Calculated properties

Measurements on Mo0.5W0.5Se2 (monolayer, P63/mmc) find an optical gap of 1.65 eV (monolayer, 12 K, photoluminescence). With DD-RSH-CAM with spin-orbit coupling, we obtain for WMoSe₄ (P6̄m2, no. 187) a calculated bandgap energy of 1.2 eV.

Calculations on HfSnO₃ (R3̄, no. 148) with HSE06 yield a calculated bandgap energy of 3.0 eV.

With HSE06, we obtain for YNbO₃ (Pca2₁, no. 29) a calculated bandgap energy of 2.2 eV.

Calculations on K₁₂Pr₁₀Se₃S₂₀ (P2, no. 3) with r2SCAN+rVV10 (remark: 4f levels left out) yield a calculated bandgap energy of 1.0 eV.

Calculations on Pb₂Sb₂O₇ (P3₁21, no. 152) with HSE06 yield a calculated bandgap energy of 2.6 eV.

With r2SCAN+rVV10, we obtain for Tl₂PbTeCl₂ (I4/mmm, no. 139) a calculated bandgap energy of 1.2 eV.

Calculations on Ca₂SnGeTe₄ (Imma, no. 74) (spin-restricted) with r2SCAN+rVV10 yield a calculated bandgap energy of 0.3 eV.

With r2SCANh, we obtain for Sn₄GePI (Fdd2, no. 43) a calculated bandgap energy of 1.0 eV.

Calculations on LaSiAsP2 (Pna21) with HSE06 yield a calculated bandgap energy of 0.6 eV.

With r2SCAN, we obtain for Re₃Os₄Pt (P6̄m2, no. 187) a calculated bandgap energy of 0.0 eV.

With HSE06, we obtain for Zr3Pt3Sb4 (I-43d) a calculated bandgap energy of 1.1 eV.

Calculations on Ir₃AlBi₂ (P6̄2m, no. 189) with r2SCAN yield a calculated bandgap energy of 0.0 eV.

Calculations on TlYHgTe3 (Cmcm) with HSE06 yield a calculated bandgap energy of 1.7 eV.

Experimentally, Se0.5Te0.5 (alloy, P3121) has an optical gap of 0.75 eV (approximate, nominal composition, optical absorption). Calculations on Te3Se3 (R3) with r2SCANh yield a calculated bandgap energy of 1.8 eV.

With HSE06, we obtain for Lu₂IBr₅ (F222, no. 22) a calculated bandgap energy of 4.6 eV.

With r2SCAN, we obtain for LiCaO (P4/nmm, no. 129) a calculated bandgap energy of 0.0 eV.